Within r2SCAN, rhombohedral KNbO3 (No. 160) (ε_[11-20] = +3%, uniaxial) (remark: without LO-TO splitting) is found to have a maximum zone-center phonon frequency (no LO-TO splitting) of 614 cm-1. In the lab, unstrained KNbO3 (R3m) shows a highest zone-centre phonon of 600 cm⁻¹ (A1(TO) frequency). Within HSE12s, CoAl2 (No. 63) (remark: without LO-TO splitting) is found to have a maximum zone-center phonon frequency (no LO-TO splitting) of 487 cm-1. InGa7Se6S2 (No. 156) (ε_[11-20] = -2%, uniaxial) was studied in MACE-MPA-0+D3(BJ) (machine-learned potential) (remark: without LO-TO splitting), where its maximum zone-center phonon frequency (no LO-TO splitting) equals 313 cm-1. Within PBEsol, Mg4SSe3 (Pm-3m) (at 9 GPa) (remark: without LO-TO splitting) is found to have a maximum zone-center phonon frequency (no LO-TO splitting) of 309 cm-1.